DFT results

Task: estimate the r2SCAN+D3(BJ) result for strontium cadmium bromide (Sr$_{2}$CdBr$_{6}$) (P-31m) (at 1.5 GPa).
Answer: wavenumber of the lowest-lying optical phonon at the Brillouin zone centre (negative if imaginary) -28.92 cm^-1

Task: estimate the HSE result for BaPdInGa (R3m).
Answer: Debye temperature from elastic constants 197.0 K

Task: estimate the PET-MAD-S 1.6 (machine-learned potential) result for barium aluminum vanadium oxide (Ba$_{2}$AlVO$_{6}$) (Fm-3m).
Answer: longitudinal acoustic velocity (polycrystalline average) 7.288 km s⁻¹, polycrystalline transverse sound velocity 4.323 km s⁻¹ and Debye temperature from elastic constants 624.5 K

Q: What does HSE give for titanium selenide (Ti$_{2}$Se) (P4/nmm) (on the lattice of Zr2Se)?
A: The theoretical band-gap energy is 0.00 eV.

Task: estimate the GGA-PBEsol result for C40 CrSi2 (P6222) (-0.5% biaxial strain in the (0001) plane).
Answer: atomic volume 11.5 Å^3/atom
Measurements on unstrained CrSi2 (P6422) find a volume of 12.02 Å³/atom (diffraction).

Q: What does GGA-PBEsol give for CaMg3Se4 (Pm-3m)?
A: The atomic volume is 21.7 Å^3/atom.

Task: estimate the HSE result for the Nb-Au compound Nb$_{3}$Au (Pm-3n).
Answer: theoretical band-gap energy 0.00 eV
As measured, it has a band gap of 0 eV (a metal, no gap).

Task: estimate the PET-OMat-S (machine-learned potential) result for Ba$_{2}$Pd$_{2}$SiGe$_{5}$ (Amm2).
Answer: isotropic shear modulus μ (Hill approximation) 32.52 GPa, modulus of elasticity (Hill average) 83.81 GPa, highest Γ-point phonon frequency of the simulation cell 254.4 cm^-1, ΔE$_{mix}$ vs. I4mm BaPdSi$_{3}$ and I4mm BaPdGe$_{3}$ 5.834 meV atom⁻¹, ν$_{VRH}$ 0.289 and longitudinal acoustic velocity (polycrystalline average) 4.062 km s⁻¹

Task: estimate the r²SCAN result for In6WO12 (R-3) (-2.4% uniaxial strain along [0001]).
Answer: theoretical band-gap energy 2.81 eV

Q: What does HSE give for K$_{2}$TeBr$_{4}$I$_{2}$ (I4/m)?
A: The atomic volume is 39.0 Å^3/atom.

Task: estimate the GGA-PBEsol result for ZnGaPO (Pca2$_{1}$).
Answer: atomic volume 15.5 Å^3/atom

Q: What does B1WC give for BaSrC$_{2}$O$_{6}$ (P2$_{1}$/m)?
A: The theoretical band-gap energy is 6.15 eV.